Computed values

compound; symmetry; system; functional; remark; magnetic moment [μ_B/atom]; experiment
copper thiochromite; Fd3̄m, no. 227; pressure: 1.5 GPa; hybrid DFT (HSE06); -; 0.8; CuCr2S4 (Fd-3m) at ambient pressure: saturation moment per atom = 0.6571 μB (polycrystal, 4.2 K, pendulum magnetometer)
NiAs-type chromium(II) telluride; -; applied [112̄0]–[0001] shear of +0.75%; DFT (PBE); -; 1.9; unstrained CrTe (P63/mmc): saturation moment per atom = 1.2 μB
WVSe₄; P6̄m2, no. 187; -; DFT (r2SCAN); -; 0.2; -
SrCaFeNbO₆; F4̄3m, no. 216; -; revTPSS; doubtful: the run may have ended in a false, metastable or unconverged electronic or spin state; 0.3; -
Mo₂ZrVSe₈; P3̄m1, no. 164; -; rVV10; -; 0.1; -
KZnVF7; Cmcm; -; PBE+U; -; 0.1; -
Co₂Ir₂NiCu₃; P1, no. 1; -; AM05; -; 0.5; -
TaVO₄; Cmmm, no. 65; ferromagnetic configuration; revPBE; -; 0.3; -
spinel iron(II) orthogermanate; -; -; DFT (PBE); -; 1.1; -
Ca₂TiRuO₆; P4/mmm, no. 123; -; DFT (PBE); doubtful; 0.1; -
BaMnPBi; I4/mmm, no. 139; -; DFT (LDA); -; 0.0; -
SrCaVO4; I4mm; -; hybrid DFT (HSE06); -; 0.1; -